DFT results

According to DFT (PBEsol), Pt4Ni4Ge3Si5 [Pm, #6] (+1.2% uniaxial strain along [010]) has a lattice constant a of 5.388 Å, a lattice constant b of 3.542 Å, a lattice constant c of 11.67 Å, a density of 10.24 g/cm³, a mean distance to the nearest neighbour of 2.358 Å and a shortest distance from Ni to its first shell of neighbours of 2.297 Å. According to DFT (PBEsol), Cd5S3Se2 [R3m, #160] (-1.5% biaxial strain in the (11-20) plane) has a lattice constant a of 4.160 Å, a lattice constant c of 50.62 Å, a density of 5.276 g/cm³, a mean distance to the nearest neighbour of 2.530 Å, a shortest distance from Se to its first shell of neighbours of 2.594 Å and a longest distance from Se to its first shell of neighbours of 2.620 Å. According to r2SCAN+rVV10, W2Mo2SeTe7 [Pm, #6] has a lattice constant a of 6.228 Å, a lattice constant b of 3.472 Å, a lattice constant c of 14.16 Å, a density of 8.306 g/cm³, a mean distance to the nearest neighbour of 2.715 Å and a β of the conventional cell of 91.33 °. In experiments on Cu2PbO2 (C2/c), a = 8.223, b = 8.289, c = 6.015 Å (diffraction, on the paper's own axes). According to DFT (PBE), Cu2PbO2 [C2/c, #15] (-2.25% biaxial strain in the (001) plane) has a lattice constant a of 8.083 Å, a lattice constant b of 8.254 Å, a lattice constant c of 6.185 Å, a density of 7.933 g/cm³, a mean distance to the nearest neighbour of 1.958 Å and a shortest distance from Cu to its first shell of neighbours of 1.873 Å. According to DFT (PBE), CaPbTe2 [P4/mmm, #123] (+1.6% biaxial strain in the (001) plane) has a lattice constant a of 4.667 Å, a lattice constant c of 6.464 Å, a density of 5.926 g/cm³, a mean distance to the nearest neighbour of 3.232 Å, a shortest distance from Pb to its first shell of neighbours of 3.232 Å and a longest distance from Pb to its first shell of neighbours of 3.300 Å. At the DFT (PBE) level, TbCrSe3 [Pnma] shows a lattice constant a of 8.347 Å, a lattice constant b of 3.887 Å and a lattice constant c of 13.27 Å. At the DFT (PBE) level, AlAg [C2/m, #12] shows a lattice constant a of 9.727 Å, a lattice constant b of 2.942 Å, a lattice constant c of 4.782 Å, a density of 6.601 g/cm³, a mean distance to the nearest neighbour of 2.784 Å and a β of the conventional cell of 97.41 °. At the DFT (PBEsol) level, PZT 50/50 [Pmm2, #25] shows a lattice constant a of 4.012 Å, a lattice constant b of 7.941 Å, a lattice constant c of 4.264 Å, a density of 7.940 g/cm³, a mean distance to the nearest neighbour of 2.036 Å and a shortest distance from Pb to another atom of 2.475 Å.